Q: What does r²SCAN+rVV10 give for CdAsP [Pna21]?
A: The average volume per atom is 25 Å3/atom.

Task: estimate the HSE06 hybrid DFT result for monoclinic lutetium zirconium oxide (Lu2ZrO5) [C2/c] (temperature: 300).
Answer: HSE06 κ_ph(300 K) along the crystallographic c axis from the Peierls–Boltzmann equation 5.59 W/(m K)

Q: What does r²SCAN+DMFT at 600 K with no U on the anions, paramagnetic, from the conductivity under 0.5 eV give for ZrTi3N3 [R3m] (double counting: following, bands: r2scan, kelvin: 600, wavelength: 5000)?
A: The plasma energy from the DMFT conductivity integrated up to 0.5 eV is 3.78 eV.

Q: What does HSE06 hybrid DFT give for monoclinic rubidium tungsten oxide (Rb2WO4) [C2/m]?
A: The calculated E_g is 6.2 eV.

Task: estimate the r²SCAN+U result for trigonal RbMnIO6 [P312].
Answer: calculated E_g 2.5 eV

Task: estimate the r²SCAN+rVV10 result for triclinic sodium tungsten oxide (Na4WO5) [P-1].
Answer: density ρ 5.09 g/cm³, signed distance to the hull of all other phases (positive above) -149 meV/atom and atomisation energy per atom 4.93 eV atom⁻¹

Task: estimate the r²SCAN+D4 result for Ho4Ir3 [R-3m].
Answer: average volume per atom 22 Å3/atom

Task: estimate the r2SCAN meta-GGA result for monoclinic thallium lead zirconium selenide (Tl2PbZrSe4) [C2/c].
Answer: enthalpy of formation -1.0 eV atom⁻¹

Task: estimate the r2SCAN meta-GGA result for the trigonal Mn-Co-Ga compound MnCoGa (0001) surface [P-3m1].
Answer: surface energy γ 1.5 J m-2

Q: What does r2SCAN meta-GGA give for tetragonal hafnium titanium oxide (Hf2TiO6) [P42/mnm]?
A: The average volume per atom is 12 Å3/atom.

Task: estimate the r2SCAN meta-GGA result for ZrSnO4 [Cmmm].
Answer: static dielectric constant ε_0 18

Q: What does r2SCAN meta-GGA give for the hexagonal Li-Ca-Pb compound LiCaPb (10-13) surface [P-6m2]?
A: The surface energy γ is 0.7 J m-2.

Q: What does DD-r²SCANH with spin-orbit coupling give for tetragonal strontium titanium nitride (SrTiN2) [P4/nmm]?
A: The calculated E_g is 2.1 eV.
Experiment gives SrTiN2 (P4/nmm) a band gap of 1.63 eV (polycrystal, optical absorption edge).

Task: estimate the r²SCAN, from the elastic constants result for ScAl3N4 [Cm].
Answer: polycrystalline longitudinal sound velocity 9.60 km s⁻¹, transverse elastic wave velocity v_t of the polycrystalline material 5.20 km s⁻¹ and elastic Debye temperature 767 K

Q: What does linear response in r²SCAN give for monoclinic barium nickel silicide (Ba2Ni5Si4) [C2/m]?
A: The e-ph coupling parameter λ from the r²SCAN meta-GGA is 0.61.

Task: estimate the r2SCAN meta-GGA result for Y2Hf2O5Se2 [I4/mmm].
Answer: calculated Kane parameter E_p for the transition across the lowest direct bandgap 0.98 eV